Calculated properties

Compound; Symmetry; Theory; Shear modulus [GPa]; Young's modulus [GPa]; lab value
Sr3LaO4; C2/m; r2SCAN meta-GGA; 60; 150; -
sulvanite Cu3NbS4; No. 215; r2SCAN meta-GGA; 28; 68; -
NdAu2Sn; No. 194; r2SCAN meta-GGA; 27; 73; -
bixbyite In2O3; No. 206; r2SCAN+rVV10; 64; 172; In2O3 (phase not stated): Young's modulus = 160.03 GPa (film, 298 K, crystallised by plasma bombardment at -800 V bias, on glass, 30 nm indentation depth, nanoindentation)
Na3Ir4Ge4; I-43m; DFT (PBEsol); 43; 116; -
Al2SbP; No. 122; r2SCAN meta-GGA; 41; 103; -
CsCr5S8; No. 12; r2SCAN meta-GGA; 40; 100; -
Tm3Pd4Ge4; Immm; r2SCAN meta-GGA; 65; 167; -
Sc4Se3S2; C2/m; r2SCAN meta-GGA; 45; 110; -
CeThN2; R-3m; r2SCAN meta-GGA; 84; 210; -
MoTe; No. 176; DFT (PBEsol); 11; 29; -
B2 MgAg; -; r2SCAN meta-GGA; 32; 83; -
Ba2Ti11O24; No. 1; r2SCAN meta-GGA; 52; 137; -
Tl3NdS3; No. 11; r2SCAN+rVV10; 13; 32; -
B6P; No. 166; r2SCAN meta-GGA; 203; 460; shear modulus = 205 GPa (polycrystal, derived from nanoindentation modulus and X-ray bulk modulus), Young's modulus = 454 GPa (polycrystal, nanoindentation)
NaInSe2; I-42d; r2SCAN+rVV10; 6; 18; -
Y8CN3; R-3m; r2SCAN meta-GGA; 28; 74; -
Hf2C; P-3m1; r2SCAN meta-GGA; 65; 171; -
Li3ScCl6; C2; r2SCAN meta-GGA; 14; 34; -
AcHgBi2; P4/nmm; r2SCAN+rVV10; 18; 47; -
Pt2InSe3; No. 164; r2SCAN+rVV10; 31; 80; -
BaMg6Si2; P4/mmm; r2SCAN meta-GGA; 36; 85; -
NaPO3; No. 2; r2SCAN meta-GGA; 20; 50; -
Mg2Si; No. 225; r2SCAN meta-GGA; 51; 119; shear modulus = 47.6 GPa (Voigt average from measured stiffnesses), Young's modulus = 110 GPa (resonant ultrasound)
Dy2Zr2N3; No. 12; r2SCAN meta-GGA; 108; 264; -
Ba3ZnO4; R-3c; r2SCAN+rVV10; 36; 94; -
BiSc6S3; P21/m; r2SCAN meta-GGA; 40; 103; -
UTi4N4; No. 87; r2SCAN meta-GGA; 111; 282; -
NiPtF6; R-3; r2SCAN+rVV10; 34; 86; -
Sc5PS4; Immm; r2SCAN meta-GGA; 62; 156; -
L21 MgNi2Sb; -; r2SCAN+rVV10; 49; 131; -
ScCuIn2; No. 139; r2SCAN meta-GGA; 44; 111; -